formula & symmetry & experimental value & functional & remark & enthalpy of formation [eV per atom] \\
\hline
Zn3PtSn8 & Pm-3m & - & r²SCAN & - & 0.03 \\
MoP2 & C2/m & - & LDA & doubtful: it includes the strain energy of another functional's geometry & -0.62 \\
TiV2MoN4 & P3m1 & - & BLYP & doubtful: it includes the strain energy of another functional's geometry & -0.88 \\
rhombohedral NbSnPb$_2$O$_6$ & R3m & - & SOGGA & - & -1.73 \\
hexagonal Cu$_3$W & P6$_3$/mmc & - & vdW-DF3-opt2 & - & 0.40 \\
hexagonal InAuTi & P6$_3$/mmc & - & HSE06 & - & -0.28 \\
tetragonal SnHgPb$_2$Te$_4$ & P4mm & - & r²SCAN & - & -0.31 \\
tetragonal ordered Hf$_{0.5}$Ti$_{1.5}$P & I4mm & - & PBEsol & - & -1.17 \\
MgCu2SnS4 & P-42m & - & PBEsol & - & -0.63 \\
tetragonal Pd$_2$PtMg$_3$ & P4/mmm & - & MS-PBEl & - & -0.78 \\
cubic SnInAg$_6$ & Fm-3m & - & rev-vdW-DF2 & doubtful: it includes the strain energy of another functional's geometry & 0.02 \\
monoclinic In$_2$Ag$_6$CaSr$_3$ & Pm & - & LDA & doubtful: it includes the strain energy of another functional's geometry & -0.31 \\
Mo2AuC & R3m & - & rev-vdW-DF2 & - & -0.02 \\
monoclinic In$_3$Sc$_2$YSe$_6$ & C2/m & - & PBEsol & doubtful: it relaxed to a cell whose proportions differ from the given one's by over 8% & -1.22 \\
H4SnAs2F2 & C2/m & - & LDA & - & -0.73 \\
monoclinic Mg8SeSTe6 & Pm, no. 6 & - & PET-MAD-S 1.6 (machine-learned potential) & - & -1.19 \\
tetragonal TaSi$_5$Mo$_2$Ru$_4$ & I4/mmm & - & PBEsol & - & -0.49 \\
Co2FeGa & P4/mmm & Co2FeGa (Fm-3m): formation enthalpy = -103 kJ/mol (give or take 0.027, at 298 K, by direct synthesis calorimetry) & r²SCAN & - & -0.22 \\
rhombohedral Ga$_7$P$_4$Sb$_3$ & R3m & - & vdW-DF-cx & doubtful: it includes the strain energy of another functional's geometry & -0.19 \\
monoclinic YHOSe & P2$_1$/m & - & MACE-MPA-0 (machine-learned potential) & - & -2.07 \\
BiSbO3 & Pna21 & - & LDA & doubtful: it includes the strain energy of another functional's geometry & -1.57 \\
trigonal Ni$_3$Sr$_2$ & P-3m1 & - & PET-OMat-S (machine-learned potential) & - & -0.08 \\
trigonal Zn$_3$HgSSe$_3$ & P3m1 & - & r²SCAN & - & -0.69 \\
tetragonal LiH$_2$N & P-42$_1$m & LiH2N (I-4): formation enthalpy = -179.5 kJ/mol, or -0.4651 eV/atom (powder, 298.15 K, National Bureau of Standards selected thermochemical value) & HSE06+D3(BJ) & doubtful: it includes the strain energy of another functional's geometry & -0.59 \\
monoclinic Al$_2$Mo$_3$Nb$_2$Ta & C2 & - & r2SCAN+D3(BJ)-ATM & - & -0.25 \\
trigonal LiScS$_2$ & P3m1 & - & PET-MAD-S 1.6 (machine-learned potential) & - & -2.03 \\
orthorhombic GaIn$_4$PAs$_4$ & Imm2 & - & r²SCAN & - & -0.38 \\
ZrTaAlC & P-6m2 & - & MACE-MPA-0 (machine-learned potential) & - & -0.62 \\
Ti3Ta3C4N2 & P4mm & - & r2SCAN+SOC & - & -1.15 \\
orthorhombic Pb$_3$Ge$_3$Si$_2$ & Pmm2 & - & HSE06 & doubtful: it includes the strain energy of another functional's geometry & 0.30 \\
tetragonal PtCa$_3$O$_4$ & I4/mmm & - & r²SCAN & - & -2.43 \\
rhombohedral KFrCl$_2$ & R-3m & - & r2SCAN+D3(BJ) & - & -2.25 \\